Q: What does r2SCAN+U give for La3Cu28ScO48 in R3?
A: The volume per atom is 9.6 Å³ per atom.

Task: estimate the r2SCAN meta-GGA result for CuMgV2O7 in P2/c.
Answer: volume per atom 12.3 Å³ per atom

Task: estimate the DFT-LDA result for CuAgAu2 in P4/mmm.
Answer: volume per atom 15.0 Å³ per atom

Task: estimate the r2SCAN+rVV10 result for brannerite-type CdV2O6 in C2/m.
Answer: volume per atom 11.7 Å³ per atom
Experimentally, it has a volume of 12.01 Å³/atom (diffraction).

Q: What does r2SCAN+rVV10 give for LiScGeO4 in Pnma?
A: The volume per atom is 11.2 Å³ per atom.

Task: estimate the DFT-LDA result for NaLaPb2 in P4/mmm.
Answer: volume per atom 27.6 Å³ per atom

Task: estimate the r2SCAN meta-GGA result for Ti2NbC in C2/m.
Answer: volume per atom 14.3 Å³ per atom

Q: What does r2SCAN meta-GGA give for TcAl6 in Cmcm?
A: The volume per atom is 15.8 Å³ per atom.

Task: estimate the r2SCAN meta-GGA result for h-TiAl2.
Answer: volume per atom 15.7 Å³ per atom
In the lab, TiAl2 (Cmmm) shows a volume of 16.09 Å³/atom (diffraction).

Q: What does r2SCAN+rVV10 give for Cu16Hg8AuSi7Te24S8 in P1?
A: The volume per atom is 25.3 Å³ per atom.

Q: What does r2SCAN+rVV10 give for Li4CrO5 in C2/c?
A: The volume per atom is 9.3 Å³ per atom.

Task: estimate the r2SCAN+rVV10 result for Ti3Ge in P42/n (spin-unpolarized).
Answer: volume per atom 16.6 Å³ per atom

Task: estimate the r2SCAN meta-GGA result for Ti2Ta3Mo4 in I4/mmm.
Answer: volume per atom 16.4 Å³ per atom

Q: What does r2SCAN meta-GGA give for α-MgH2 in P42/mnm?
A: The volume per atom is 10.0 Å³ per atom.
In experiments on it, the volume is 10.27 Å³/atom (diffraction).

Q: What does r2SCAN meta-GGA give for Y3Mg2Ru in Cmmm?
A: The volume per atom is 24.9 Å³ per atom.

Task: estimate the r2SCAN meta-GGA result for SrZr27Ti26C54 in P-1.
Answer: volume per atom 11.8 Å³ per atom